First-principles data

## In₂Sc₃P₅ (C2/m)
r2SCAN+D3(BJ) results
ΔEf: -1.00 eV atom⁻¹

## AlGaSe₅ (I4̄)
DFT-HSE06 results
ΔEf: -0.54 eV atom⁻¹

## TeSO6 (R-3), on the lattice of TeSeO6
evGW0@r2SCAN results
computed minimum direct band gap: 2.498 eV

## TiTaNb₂Mo₄ (R3̄m)
DFT-r2SCAN results
ΔEf: -0.12 eV atom⁻¹

## ZrIn₂Ga (P4/mmm)
DFT-HSE06 results
remark: doubtful: it includes the strain energy of another functional's geometry
ΔEf: -0.33 eV atom⁻¹

## W₂MoPt (P4/mmm)
DFT-PBEsol results
computed VBM–CBM gap: 0.00 eV

## InAl4BiSb4 (Cm)
DFT-HSE06 results
lowest optical phonon frequency at Γ (imaginary shown as negative): 45.47 cm^-1

## BaZrAs₂O₈ (C2/m), at the lattice parameters of BaTiAs₂O₈
evGW@r2SCAN results
computed minimum direct band gap: 7.678 eV

## half-Heusler TiPdGe, (110) biaxial strain, ε = +0.75%
DFT-HSE06 results
computed VBM–CBM gap: 0.93 eV

## Li₂AlBSe₄ (I4̄)
DFT-r2SCAN results
ΔEf: -0.94 eV atom⁻¹

## Sr₂ZnTe₂F₂ (P4̄m2), (100) biaxial strain, ε = +3.6%
TM results
V/N: 24.7 Å³ per atom

## SnAgGe (F-43m)
DFT-r2SCAN results
V/N: 22.9 Å³ per atom

## Ta₂RhRu (P4/mmm)
DFT-PBEsol results
bulk modulus K: 262 GPa

## Ti2PdFeZn2In2 (P-4m2)
DFT-PBEsol results
lowest optical phonon frequency at Γ (imaginary shown as negative): 24.51 cm^-1

## MoPtAl2 (P4/mmm), on the lattice of MoCuAl2
DFT-PBEsol results
remark: doubtful: differences from other cells or methods may come from unequal k-meshes, smearings or other settings
lowest optical phonon frequency at Γ (imaginary shown as negative): 130.3 cm^-1

## Heusler ScCo₂Sn
DFT-HSE06 results
remark: doubtful
V/N: 16.2 Å³ per atom
measured: volume = 14.81 Å³/atom (diffraction)

## In₃GaP₃Bi (Cm)
r2SCAN+D3(BJ)-ATM+SOC results
V/N: 26.6 Å³ per atom

## SrCuYS₃ (Cmcm), at the lattice parameters of SrCuBiS₃
DFT-HSE06 results
computed minimum direct band gap: 2.558 eV

## MoCuAl₂ (P4/mmm)
DFT-PBEsol results
ΔEf: -0.23 eV atom⁻¹

## Ta₂PdSb₃ (P4̄m2)
DFT-PBEsol results
single-crystal elastic constant C33: 247.8 GPa
single-crystal elastic constant C44: 59.34 GPa
ν_VRH: 0.313
polycrystalline longitudinal sound velocity: 4.447 km s⁻¹
shear sound speed (polycrystalline): 2.319 km s⁻¹
Debye temperature from elastic constants: 285.1 K

## Cs₂Na₂OIBr (I4mm)
DFT-PBEsol results
remark: doubtful
hole effective mass mh* harmonically averaged over directions: 1.739 m_e

## hexagonal C40 titanium disilicide
DFT-PBEsol results
lowest optical phonon frequency at Γ (imaginary shown as negative): 143.2 cm^-1

## PtNO2F6 (Cmmm), at 2 GPa
r2SCAN+D3(BJ) results
lowest optical phonon frequency at Γ (imaginary shown as negative): -251.6 cm^-1

## ScAl₂CNO (R3̄m), -1.5% [112̄0] uniaxial strain
DFT-HSE06 results
computed VBM–CBM gap: 0.95 eV